First-principles data

GaN₃Sr₃ [P6₃/m, #176] by DFT-r2SCAN -> bulk modulus K 67 GPa
B₃Cr₅ [I4/mcm, #140] by DFT-r2SCAN -> bulk modulus K 311 GPa
Föppl-structure Li₂O₂ by r2SCAN+rVV10 -> bulk modulus K 84 GPa; vs measured: bulk modulus 94.77 GPa (powder, synchrotron XRD in a diamond anvil cell to 57 GPa)
CaC2-type BaO₂ by DFT-r2SCAN -> bulk modulus K 77 GPa; vs measured: bulk modulus 105 GPa